Simulation summary

Crystal; Space group; Case; Functional; Remark; Result; experiment
hcp yttrium; No. 194; (10-10) facet, d_slab = 12.5 Å; GGA-PBEsol; -; calculated band gap 0.0 eV; bulk Y (α, P63/mmc): band gap 0 eV (a metal, no gap)
rhombohedral molybdenum(IV) sulfide; -; 2D form, N = 4 layers; DFT-LDA; doubtful; ionization potential 5.4 eV; MoS2 (2H monolayer, P63/mmc): ionisation energy 6.02 eV (monolayer, UPS)
Al7Ni; No. 69; -; PBE+rVV10L; -; calculated band gap 0.0 eV; -
AlCu; P-6m2; (11-20) surface, 9.8 Å film; rSCAN; doubtful: it includes the strain energy of another functional's geometry; surface energy 1.2 J/m2; -
C; Fd-3m; (111) surface, 12.3 Å film, hydrogen-capped; DFT-LDA; doubtful: it includes the strain energy of another functional's geometry; surface energy relative to the bulk and H2 molecules -1.060 J/m²; -
rhombohedral chromium trichloride; No. 148; 2D form, 1L nanosheet; PBE+D2; -; ionization potential 6.6 eV; -
TaHfS2Se2; No. 6; 2D form, 1L nanosheet; optB88-vdW; doubtful; work function 5.3 eV; -
BiAgBa; No. 194; neutral interstitial hydrogen (H_i), 24-atom supercell, elemental reference states; GGA-PBE; doubtful: it includes the strain energy of another functional's geometry; formation energy 0.5 eV; -
MgO (magnesia); -; film with its surfaces parallel to the (10-10) planes, ca. 12 Å thick, outermost magnesium exchanged for nickel; GGA-PBEsol; -; calculated band gap 0.0 eV; -
MoWS2Se2; No. 8; 2D form, N = 3 layers; r2SCAN+D3(BJ); -; hole mass (harmonic mean over directions) 0.928 m_e; -
ordered RuP0.5Sb0.5; No. 31; (1 0 0) facet, d_slab = 9.4 Å; GGA-PBE; -; "mean distance to the nearest neighbour 2.403 Å; distance between the film's outermost nuclei 8.612 Å; shortest distance between two atoms 2.237 Å"; -
B3P2N; Cmcm; sheet, 1 layer; DFT-LDA; -; ionization potential 4.5 eV; -
CuSe2 (copper diselenide); No. 58; (0 0 1) facet, d_slab = 9.5 Å; GGA-PBE; -; work function 5.1 eV; -
ordered ZnSe0.5Te0.5; No. 156; (11-20) facet, d_slab = 4.1 Å; PW91; -; ionization potential 5.8 eV; -
AlGa3AsSb3; No. 160; neutral antisite antimony on the arsenic sublattice (Sb_As), 32-atom supercell, elemental reference states; PBEsol+D3(BJ); doubtful: it includes the strain energy of another functional's geometry; formation energy 0.3 eV; -
nickeline (nickel arsenide); No. 194; (10-10) facet, d_slab = 12.6 Å; GGA-PBE; -; "mean distance to the nearest neighbour 2.410 Å; distance between the film's outermost nuclei 11.30 Å; shortest distance between two atoms 2.382 Å"; -
ScPdSb; Imm2; neutral Sb-on-Sc antisite, under +0.75% of biaxial strain in the (110) plane (on the ordered crystal's own axes), 24-atom cell, from the pure elements; PET-OMat-S (machine-learned potential); -; formation energy 3.1 eV; -
AgSb2AlSe5; No. 156; 2D form, N = 2 layers; r2SCAN+rVV10; -; density of states within about 0.2 eV of the Fermi level 0.211 states/eV per atom; -
ordered TaAs0.5P0.5; No. 44; (0 1 0) facet, d_slab = 6.8 Å; GGA-PBE; -; work function 4.5 eV; -
ScYO3; R3c; neutral Y vacancy, 30-atom cell; GGA-PBEsol; -; "mean outward shift of the defect site's first shell of neighbours 0.327 Å; largest shift of a host atom 0.390 Å"; -
Ga3AlSc4In2Y2N12; No. 5; -; MACE-MPA-0 (machine-learned potential); -; volume 12 Å³/atom; -
AlGa5N6; No. 157; neutral vacancy on the gallium sublattice (V_Ga) (site 1 of 2), cell size N_atoms = 36; GGA-PBEsol; -; "mean outward shift of the defect site's first shell of neighbours 0.196 Å; largest shift of a host atom 0.197 Å"; -
SnSi2C3; No. 156; neutral antisite carbon on the silicon sublattice (C_Si) (site 2 of 2), 54-atom supercell, elemental reference states; PW91; doubtful: it includes the strain energy of another functional's geometry; formation energy 4.1 eV; -
ordered Mg0.5Zn0.5O; No. 5; neutral antisite magnesium on the zinc sublattice (Mg_Zn) (site 2 of 3), cell size N_atoms = 36; HSE06@PBE; -; "calculated widest gap near the Fermi level 3.829 eV; calculated gap between filled and empty levels 3.829 eV"; Mg0.5Zn0.5O (alloy): band gap 4.5 eV (film)
HfSiC2; No. 160; (11-20) facet, d_slab = 5.0 Å; r²SCAN; -; calculated band gap 0.2 eV; -
MoTiN2; No. 187; (11-20) facet, d_slab = 8.5 Å; DFT-LDA; -; density of states within about 0.2 eV of the Fermi level 0.516 states/eV per atom; -
TiSSe; -; neutral antisite selenium on the sulfur sublattice (Se_S) in a sheet, cell size N_atoms = 36; GGA-PBEsol; -; work function 5.4 eV; -
KAu4SnGe; Ima2; -; GGA-PBE; -; formation energy -0.2 eV/atom; -
TiSi (titanium monosilicide); No. 65; (1 0 0) facet, d_slab = 14.5 Å; DFT-LDA; doubtful: it includes the strain energy of another functional's geometry; surface energy 2.0 J/m2; -
rock salt indium(III) nitride; No. 225; (0 0 1) facet, d_slab = 18.6 Å; GGA-PBEsol; -; density of states within about 0.2 eV of the Fermi level 0.151 states/eV per atom; -
FeAsS (iron sulfarsenide); No. 14; (0 0 1) facet, d_slab = 7.8 Å; PW91; doubtful; work function 4.6 eV; -
TiNbAl6; C2/m; -; GGA-PBEsol; -; "lattice constant a 9.392 Å; lattice constant b 3.816 Å; lattice constant c 7.639 Å"; -